NaCrSe2 (space group R-3m), (11-20) surface, 7.4 Å film / DFT-PBEsol / net magnetic moment μ: 0.75 Bohr magnetons per atom
rhombohedral GeCrTe₃ (space group R-3, No. 148) / DFT-PBEsol / net magnetic moment μ: 0.60 Bohr magnetons per atom; vs experiment: net moment 0.6 μB/atom (roughly, at 2 K, by SQUID magnetometry, on a single crystal)
trigonal MnFeTe₂ (space group P-3m1, No. 164) / DFT-PBE / net magnetic moment μ: 1.25 Bohr magnetons per atom
(11-20) rhombohedral CuCrS₂ surface (space group R3m, No. 160), 6.9 Å thick film / DFT-r2SCAN / net magnetic moment μ: 0.75 Bohr magnetons per atom
monoclinic LiNiO₂ (space group C2/m, No. 12) / DFT (LDA) / net magnetic moment μ: 0.25 Bohr magnetons per atom
thortveitite-type Mn₂P₂O₇ / PBEsol+U (remark: not the ground state) / net magnetic moment μ: 0.91 Bohr magnetons per atom
Co3Ga (space group P63/mmc), (0001) surface, 8.1 Å film / DFT-PBE / net magnetic moment μ: 1.06 Bohr magnetons per atom
(1 1 0) L10 FePt surface (space group P4/mmm, No. 123), 7.6 Å thick film / DFT-PBE / net magnetic moment μ: 1.66 Bohr magnetons per atom
bcc Fe (space group Im-3m), (111) surface, 8.9 Å film / DFT (LDA) / net magnetic moment μ: 2.14 Bohr magnetons per atom
NiSi, slab cut parallel to the (010) plane, ~10 Å thick, outermost Ni replaced by Co / DFT-PBEsol / net magnetic moment μ: 0.05 Bohr magnetons per atom
(1 1 0) CsCl-type FeAl surface, 4.0 Å thick film / DFT-PBE / net magnetic moment μ: 1.09 Bohr magnetons per atom
monoclinic MnIrBr₆ (space group C2/c, No. 15) / rev-vdW-DF2 / net magnetic moment μ: 0.50 Bohr magnetons per atom